Computed values

We ran HSE06 on AgSeO3 [C2/m, no. 12] and found that its calculated band gap is 1.61 eV.
When TbAlSi$_{2}$O$_{7}$ [No. 14] is calculated with r2SCAN+rVV10 (remark: 4f levels left out), the calculated band gap is 5.76 eV.
When Ba$_{8}$Ag$_{7}$PbTe$_{8}$F$_{8}$ [No. 119] is calculated with HSE06, the calculated band gap is 0.00 eV.
We ran HSE06 on orthorhombic strontium stannate [No. 62] and found that its calculated band gap is 3.62 eV. In experiments on it, the band gap is 3.9 eV (powder, 295 K, UV-Vis-NIR reflectance).
We ran HSE06 on La2SnTe [I41/amd] and found that its calculated band gap is 0.00 eV.
We ran HSE06 on YInS$_{3}$ [No. 11] and found that its calculated band gap is 2.99 eV.
When Ca$_{16}$LaZr$_{15}$O$_{48}$ [No. 2] is calculated with r2SCAN0, the calculated band gap is 1.84 eV.
We ran r2SCAN on Cu$_{4}$In [No. 74] and found that its calculated band gap is 0.00 eV.
We ran HSE06 on La$_{6}$UO$_{12}$ [No. 148] and found that its calculated band gap is 3.72 eV.
We ran HSE06 on SrSeO4 [P21/c] and found that its calculated band gap is 5.92 eV.
We ran G0W0 with spin-orbit coupling on lanthanum orthoantimonate (LaSbO$_{4}$) [No. 14] and found that its calculated band gap is 5.61 eV.
We ran DD-r2SCANH with spin-orbit coupling on SrTe$_{3}$O$_{8}$ [No. 84] and found that its calculated band gap is 4.42 eV.
We ran HSE06 on Ga$_{2}$TeS$_{2}$ [No. 9] and found that its calculated band gap is 1.42 eV.
When Ta$_{4}$GaB [No. 63] is calculated with r2SCAN, the calculated band gap is 0.00 eV.
When KWN$_{2}$ [No. 122] is calculated with HSE06, the calculated band gap is 0.00 eV.
We ran HSE06 on Y3Co2B2N3 [I4/mmm] and found that its calculated band gap is 0.00 eV.